First-principles data

When the (110) surface plane of Cu$_2$Ag$_3$ (space group P4mm) (6.1 Å film) is calculated with r2SCAN meta-GGA, the mean distance to the nearest neighbour is 2.633 Å, the distance between the film's outermost nuclei is 4.133 Å and the shortest distance between two atoms is 2.387 Å.
When the (101) surface plane of Zr$_5$Te$_4$ (space group I4/m) (10.8 Å film) is calculated with HSE06 hybrid DFT, the calculated band gap is 0.00 eV.
We ran HSE06 hybrid DFT on MgScSnN3 (space group Cc) and found that its lattice constant a is 10.43 Å, its lattice constant b is 6.005 Å and its lattice constant c is 5.370 Å.
When Al$_3$Ni$_2$CoZr$_3$ (space group P$\bar{6}$2m) is calculated with MS-B86bl (remark: doubtful: it includes the strain energy of another functional's geometry), the formation energy is -0.62 eV/atom.
When a silver-on-magnesium substitution in sodalite-type Mg$_4$P$_6$N$_{12}$S (12.5% Ag) is calculated with DFT (PBEsol), the net spin moment of the cell is 1 μB and the largest spin moment on one atom is 0.269 μB.
We ran r2SCAN meta-GGA on a neutral magnesium monovacancy (8-fold site) in Pd$_2$LaMg$_{10}$ (space group P$\bar{1}$) (26-atom cell, from the pure elements) and found that its formation energy is 0.85 eV.
When the (100) surface of Mg4MnSTe4 (space group I-4) (4.9 Å film) is calculated with HISS, the magnetic moment is 0.50 μB/atom.
We ran DFT (PBEsol) on the (110) surface plane of SnZnBa$_2$ (space group Fm$\bar{3}$m) (8.7 Å film) and found that its surface energy is 0.52 J/m2.
When a neutral La vacancy (6-fold site) in La3Rh2C2N3 (space group I4/mmm) (50-atom cell, from the pure elements) is calculated with r2SCAN meta-GGA, the formation energy is 3.73 eV.
When In$_5$PdY$_3$ (space group P$\bar{6}$2m) is calculated with DFT (PBEsol), the lattice constant a is 7.384 Å, the lattice constant c is 4.436 Å, the density is 7.510 g/cm³, the mean distance to the nearest neighbour is 2.892 Å and the mean distance from Y to its 11 nearest neighbours is 3.287 Å.
When Cd substituting for Li (site 3 of 3) in Li2NbO3 (space group C2/m) (1 in 12) is calculated with r2SCAN meta-GGA, the lattice constant a is 5.265 Å, the lattice constant b is 8.864 Å, the lattice constant c is 5.314 Å, the mean distance from the doped site to its 6 nearest neighbours is 2.244 Å and the change in volume per atom is 3.548 %.
We ran DFT-LDA on a boron-on-gallium substitution (next to 4 Sb) in Ga$_3$InP$_2$Sb$_2$ (space group P$\bar{4}$m2) (1 in 12) and found that its calculated gap between filled and empty levels is 0.000 eV.
We ran DFT (PBEsol) on a calcium-on-barium substitution (10-fold site) in Cr$_2$Ba$_3$O$_8$ (space group R$\bar{3}$m) (1 in 6) and found that its density of states within about 0.4 eV of the Fermi level is 0.396 states/eV per atom, its spin polarisation near the Fermi level is 97.70 %, its net spin moment of the cell is 4 μB and its largest spin moment on one atom is 0.803 μB.
When an iodine-on-sulfur substitution in 2H β-CuCNS (1 in 8) is calculated with r2SCAN meta-GGA, the net spin moment of the cell is 1 μB and the largest spin moment on one atom is 0.384 μB.
When the (010) surface of MgZn3S4 (space group Cm) (3.8 Å film) is calculated with DFT (PBEsol), the calculated smallest direct gap is 3.206 eV. In the lab, Zn0.75Mg0.25S (alloy, P63mc) shows a band gap of 3.95 eV (film, 300 K, optical transmission).
When CoRuMo$_2$Ta$_4$ (space group R$\bar{3}$m) is calculated with r2SCAN meta-GGA, the lattice constant a is 4.478 Å and the lattice constant c is 21.94 Å.
When a neutral arsenic-on-indium antisite (site 1 of 2) in Ga$_2$InN$_2$As (space group P3m1) (48-atom cell, from the pure elements) is calculated with r²SCAN+D4 (remark: doubtful), the formation energy is 2.98 eV.
When a neutral Ti vacancy (6-fold site) in Ba2Ti5O9 (space group P4/mmm) (32-atom cell) is calculated with r2SCAN meta-GGA, the mean outward shift of the defect site's first shell of neighbours is 0.147 Å and the largest shift of a host atom is 0.314 Å.
We ran PET-OMat-S (machine-learned potential) on Zn$_2$CdSeTe$_2$ (space group I$\bar{4}$m2) (remark: without LO-TO splitting) and found that its highest zone-center phonon is 185 cm-1.
We ran TASK on WCl$_3$Br (space group C2/m) and found that its calculated widest gap near the Fermi level is 1.187 eV and its calculated gap between filled and empty levels is 0.649 eV.
We ran HSE06 hybrid DFT on a neutral boron monovacancy (site 1 of 2) in In$_2$B$_2$PAs$_3$ (space group Cm) (32-atom cell, from the pure elements) (remark: doubtful: it includes the strain energy of another functional's geometry) and found that its formation energy is -0.93 eV.
We ran r²SCAN+D3(BJ) on La$_6$SbAs$_2$Br$_6$ (space group P$\bar{3}$1m) and found that its density is 5.288 g/cm³, its mean distance to the nearest neighbour is 3.045 Å, its lattice constant a is 7.570 Å, its lattice constant c is 10.03 Å, its mean distance from Sb to its 6 nearest neighbours is 3.135 Å and its mean distance from As to its 6 nearest neighbours is 3.022 Å.
We ran MS1 on the (100) surface plane of Al$_3$Nb$_2$ (space group C2/m) (10.4 Å film) (remark: doubtful: it includes the strain energy of another functional's geometry) and found that its surface energy is 1.88 J/m2.
When Cu substituting for Au in δ-AuSn (space group P63/mmc) (1 in 16) is calculated with HSEsol, the density of states within about 0.4 eV of the Fermi level is 0.289 states/eV per atom.